{"formula": "TiSiC₂", "sg": "P6₃mc, #186", "xc": "DFT-LDA", "calculated Eg (direct) [eV]": 0.948}
{"formula": "MgCdTe₂", "sg": "R3m, #160", "case": "-3% uniaxial strain along [0001]", "xc": "r2SCAN meta-GGA", "cell volume per atom [Å³ per atom]": 34.0}
{"formula": "Cu₂In₃", "sg": "P3̄m1, #164", "case": "on the lattice of Pd2In3", "xc": "r2SCAN meta-GGA", "mean density of states in a window of roughly ±0.2 eV centred on EF [states/eV per atom]": 0.385, "Drude ħω_p (rms average over x, y and z) [eV]": 7.527, "ħω_p,ab [eV]": 7.528, "c-axis Drude plasma frequency [eV]": 7.526, "direction-averaged resistivity scaling figure of merit (ρ0λ) [10⁻¹⁶ Ω m²]": 10.15, "basal-plane ρλ [10⁻¹⁶ Ω m²]": 10.28}
{"formula": "trichloroborane (BCl₃)", "sg": "P6₃/m, #176", "lab value": "volume = 26.21 Å³/atom (diffraction)", "xc": "PBEsol+D3(BJ)", "cell volume per atom [Å³ per atom]": 24.3}
{"formula": "RhSn₂", "sg": "I4/mcm, #140", "lab value": "volume = 19.25 Å³/atom (diffraction)", "xc": "DFT (PBEsol)", "cell volume per atom [Å³ per atom]": 19.4}
{"formula": "Mg2SnGeAsP3", "sg": "P1", "xc": "r2SCAN meta-GGA", "calculated E_gap [eV]": 1.74}
{"formula": "Ti₂S₃Te", "sg": "P3m1, #156", "xc": "HSE06+D3(BJ)", "mean density of states in a window of roughly ±0.2 eV centred on EF [states/eV per atom]": 0.225, "G_VRH [GPa]": 35.77, "polycrystalline Young's modulus (Hill) [GPa]": 86.07, "C11 [GPa]": 140.3, "C12 [GPa]": 30.29, "C13 [GPa]": 14.19}
{"formula": "Zr3N2", "sg": "R-3m", "case": "at 4.5 GPa", "xc": "HSE06 hybrid DFT", "remark": "without LO-TO splitting", "highest Γ-point phonon frequency [cm-1]": 519}
{"formula": "Mn2Mo", "sg": "I4/mmm", "xc": "OFR2", "remark": "doubtful", "cell volume per atom [Å³ per atom]": 12.7}
{"formula": "LaPtSbO₆", "sg": "P312, #149", "case": "+0.8% biaxial strain in the (0001) plane", "xc": "r2SCAN meta-GGA", "ΔE vs. the undeformed cell [meV atom⁻¹]": 1.445, "direction-averaged in-plane stress σip (positive for tension) [GPa]": 2.065}
{"formula": "V3TiC4", "sg": "Cmmm", "xc": "DFT (PBEsol)", "ΘD (elastic) [K]": 983.4}
{"formula": "Ga2BP3", "sg": "Cmc21", "case": "-1.5% uniaxial strain along [010]", "xc": "DFT (PBEsol)", "lowest zone-center optical phonon frequency (negative if imaginary) [cm-1]": 95.30, "mean electronic dielectric constant ε∞": 10.97, "long-wavelength index of refraction (isotropic average)": 3.312}
{"formula": "HfPt₂S₅Se", "sg": "P3m1, #156", "xc": "r2SCAN+D3(BJ)", "conduction-band effective mass [m_e]": 0.49}
{"formula": "Nb₄N₅", "sg": "I4/m, #87", "lab value": "a = 6.853, c = 4.27 Å (powder)", "xc": "r2SCAN meta-GGA", "unit-cell parameter a [Å]": 6.883, "lattice parameter c [Å]": 4.278, "mass per unit volume [g/cc]": 7.238, "average nearest-neighbour interatomic distance [Å]": 2.110, "shortest bond length from Nb to its first coordination sphere [Å]": 2.080, "longest Nb bond length in the first coordination shell [Å]": 2.213}
{"formula": "VPbO2", "sg": "R-3m", "case": "+2% uniaxial strain along [11-20]", "xc": "DFT-LDA", "mean density of states in a window of roughly ±0.2 eV centred on EF [states/eV per atom]": 0.909, "Fermi-surface average of vF [10⁵ m/s]": 2.280, "spin polarization near the Fermi level [%]": 87.97, "maximum local spin moment [μB]": 1.488}
{"formula": "Ag2Pb2S3", "sg": "C2/m", "xc": "DFT (PBEsol)", "remark": "without LO-TO splitting", "highest Γ-point phonon frequency [cm-1]": 276}
{"formula": "V4AlSnC2", "sg": "P-6m2", "xc": "HSE06 hybrid DFT", "formation energy [eV/atom]": -0.51}
{"formula": "MgCdZn₂O₄", "sg": "Amm2, #38", "xc": "SCAN+rVV10", "calculated Eg (direct) [eV]": 1.047}
{"formula": "SrPdF6", "sg": "Fm-3m", "case": "+3% biaxial strain in the (001) plane", "xc": "DFT-LDA", "cell volume per atom [Å³ per atom]": 19.9}
{"formula": "SrW₂O₆", "sg": "C2/m, #12", "case": "-1.5% biaxial strain in the (001) plane", "xc": "r2SCAN meta-GGA", "remark": "without LO-TO splitting", "highest Γ-point phonon frequency [cm-1]": 785}
{"formula": "Na2PdC2", "sg": "P-3m1", "case": "-2.4% uniaxial strain along [0001]", "lab value": "unstrained Na2PdC2 (P-3m1): smallest direct gap = 2.09 eV (powder, diffuse reflectance)", "xc": "HSE12s", "calculated Eg (direct) [eV]": 1.661}
{"formula": "HfPd2Zn", "sg": "P63/mmc", "xc": "r2SCAN meta-GGA", "cell volume per atom [Å³ per atom]": 16.7}
{"formula": "TiTaSi", "sg": "P4/nmm, #129", "xc": "PBEsol+DMFT", "max. long-lived d moment (PM state) [μB]": 0.118, "maximum equal-time d-shell moment [μB]": 1.628, "effective mass enhancement": 1.119}
{"formula": "Mg2LaZn2", "sg": "I4/mmm", "xc": "vdW-DF2", "remark": "doubtful: the differences between the cells may be largely numerical noise or rounding; without LO-TO splitting", "highest Γ-point phonon frequency [cm-1]": 258}
{"formula": "SrHOI", "sg": "P6₃mc, #186", "xc": "DFT (PBEsol)", "remark": "without LO-TO splitting", "highest Γ-point phonon frequency [cm-1]": 3561}
{"formula": "Hf₂MoSiC₄", "sg": "P3m1, #156", "case": "+1.5% uniaxial strain along [1-100]", "xc": "HSE06 hybrid DFT", "cell volume per atom [Å³ per atom]": 13.6}
{"formula": "Ru₃As₇P₅", "sg": "P1, #1", "case": "+2% uniaxial strain along [010]", "xc": "DFT (PBEsol)", "lowest zone-center optical phonon frequency (negative if imaginary) [cm-1]": 116.0}
{"formula": "IrNi₂ZnB", "sg": "P4/mmm, #123", "xc": "optB86b-vdW", "cell volume per atom [Å³ per atom]": 11.8}
{"formula": "Ruddlesden-Popper barium orthostannate", "sg": "I4/mmm, #139", "case": "+4.5% uniaxial strain along [100], other dimensions held", "xc": "evGW0@r2SCAN", "calculated E_gap [eV]": 4.44}
{"formula": "Eu₄O₄SeS", "sg": "C2/m, #12", "xc": "MVS", "magnetization M [Bohr magnetons per atom]": 2.40}
{"formula": "AgTeO₃", "sg": "P2₁/m, #11", "xc": "HSE06 hybrid DFT", "remark": "without LO-TO splitting", "highest Γ-point phonon frequency [cm-1]": 795}
{"formula": "Ti₄NiAu", "sg": "P4/mmm, #123", "xc": "PET-OMat-S (machine-learned potential)", "compression modulus [GPa]": 134}